HSE06@PBE gives a (11-20)-oriented surface of YKS2 (space group No. 166) (4.1 Å slab) a calculated direct band gap of 4.084 eV.
PBEsol+D3(BJ) gives a (11-20)-oriented surface of Cs2HF (space group No. 166) (6.6 Å slab) an electron affinity χ of 0.78 eV.
PET-OMat-S (machine-learned potential) gives AlBP2 (space group No. 26) a cell volume per atom of 16.0 Å³ per atom.
r²SCAN gives a neutral Zn-on-Si antisite in ilmenite-type ZnSiO3 (space group R-3) (40-atom cell) a net spin magnetization integrated over the cell of 2 Bohr magnetons and a largest on-site spin moment of 0.254 Bohr magnetons.
SevenNet-0 (machine-learned potential) gives the (110) surface of SnGe (space group F-43m) (4.4 Å film, hydrogen-capped) an E_surf with the bulk solid and H2 molecules as reference states of 0.197 J/m2.
revPBE+D3(BJ) predicts that a (100)-oriented surface of Si2CGe (space group No. 31) (8.5 Å slab) (remark: doubtful: it includes the strain energy of another functional's geometry) has a γ_surf of 1.49 J/m2.
r²SCAN gives the (11-20) surface of CdSnAs2 (space group R-3m) (6.0 Å film) an electron work function of 4.59 eV.
PBE gives a (11-20)-oriented surface of Zn2MgTe3 (space group No. 156) (8.7 Å slab) an ionization energy of 5.39 eV.
GFN1-xTB (tight binding) gives InAl5As5P (space group No. 8) a B_0 of 65 GPa.
PBE predicts that a (010)-oriented surface of Cu2MgO3 (space group No. 59) (14.3 Å slab) has an electron work function of 5.47 eV.
PBE gives the (010) surface of C54 TiSi2 (space group Fddd) (10.2 Å film) (remark: doubtful: it includes the strain energy of another functional's geometry) a γ_surf of 1.92 J/m2.
HSE06 gives a neutral native O interstitial in scandium niobate (ScNbO4) (space group No. 4) (calculated in a cell of 24 atoms) a calculated largest spacing between adjacent energy levels near the Fermi level of 4.263 eV and a calculated E_LUMO − E_HOMO of 4.263 eV. As measured, undoped ScNbO4 (monoclinic wolframite-type, P2/c) has a band gap of 4.8 eV (powder, UV-vis diffuse reflectance).
PBE+D3(BJ) gives a Ta dopant on a Nb site in WNbS4 (space group No. 187) (1 out of 4) a substitution energy of -0.01 eV.
PBE0@PBE gives a Ge dopant on an Al site in Al2KRbF8 (space group No. 65) (1 out of 4) a calculated largest spacing between adjacent energy levels near the Fermi level of 4.803 eV, a calculated E_LUMO − E_HOMO of 2.316 eV, a net spin magnetization integrated over the cell of 1 Bohr magnetons and a largest on-site spin moment of 0.315 Bohr magnetons.
r²SCAN gives a (110)-oriented surface of Ge2N2O (space group No. 36) (19.7 Å slab) a mean NN distance of 1.780 Å, a slab thickness between the outermost nuclei of 18.09 Å and a minimum atomic pair distance r_min of 1.722 Å.
HSE06 gives a two-dimensional crystal of H2P2ZrO6 (space group No. 164) (2-layer stack) an ionization energy of 7.72 eV.
HSE06@PBE predicts that a (10-10)-oriented surface of barium chloride (BaCl2) (space group No. 189) (6.9 Å slab) has an electron affinity χ of 1.87 eV.
PBE predicts that a (001)-oriented surface of niningerite (magnesium sulphide) (10.4 Å slab) has an ionization energy of 5.60 eV.
rSCAN gives a two-dimensional crystal of ReMoS3Se (space group No. 6) (layer count 1) (remark: doubtful) an electron work function of 4.85 eV.
LDA predicts that Zr substituting for Nb in Nb3Ir (space group Pm-3n) (1 in 24) has an electronic density of states near the Fermi level (within about 0.4 eV) of 0.759 states/eV per atom.
LDA predicts that Cu2TlTe2 (space group I4/mmm) has an electronic density of states near the Fermi level (within about 0.2 eV) of 0.319 states/eV per atom.
PW91 gives a (0001)-oriented surface of beta-silicon nitride (7.3 Å slab) (remark: doubtful: it includes the strain energy of another functional's geometry) a γ_surf of 2.69 J/m2. When Si3N4 (phase not stated) is measured, the mean surface energy is 1.8 J/m² (clean powder surface).
PBEsol+D3 gives the (0001) surface of GaAs (space group R-3m) (20.0 Å film) an electron work function of 4.19 eV. Measurements on GaAs (F-43m) find a work function of 4.7 eV.
PBE+D3(BJ) predicts that a neutral Cl-site vacancy in alpha-hafnium nitride chloride (calculated in a cell of 24 atoms) has a net spin magnetization integrated over the cell of 1 Bohr magnetons and a largest on-site spin moment of 0.159 Bohr magnetons.
MACE-MPA-0 (machine-learned potential) gives a La dopant on a Ba site in RuNbBa2O6 (space group No. 225) (1 out of 8) a substitution energy of -1.00 eV.
HSE03 gives the (100) surface of In2GaAs3 (space group I-4m2) (4.2 Å film) an electron affinity χ of 3.66 eV.
HSE06@PBE predicts that ordered Al0.375Ga0.625N (space group No. 119) has a calculated VBM–CBM gap of 3.87 eV.
PBEsol gives InTe (space group Fm-3m) a cell parameter a of 6.148 Å, a ρ of 6.930 g/cm3, a mean NN distance of 3.074 Å and a minimum atomic pair distance r_min of 3.074 Å. As measured, InTe (Fm-3m) has a = 6.177 Å (298 K). As measured, InTe (I4/mcm) has a density of 6.29 g/cm³ (298 K).
PBEsol+D3(BJ) gives a two-dimensional crystal of AsSbI6 (space group No. 146) (2-layer stack) an effective mass of electrons of 0.37 m₀.
rev-vdW-DF2 gives a sheet of B2CTe (space group P3m1) (1 layer) (remark: doubtful) an energy of cleavage of 0.54 J/m2.
r²SCAN predicts that GaAl3Sc6N10 (space group No. 38) has a harmonic mean of the directional hole effective masses of 0.348 m₀ and a mixing energy relative to Sc3Ga2N5 and Sc3Al2N5 in the I4/mmm structure of 0.642 meV per atom.
PBEsol gives a neutral O interstitial in NiCoB (space group No. 46) (24-atom host supercell, chemical potentials taken from the elemental phases) a defect formation enthalpy ΔH_f of 2.20 eV.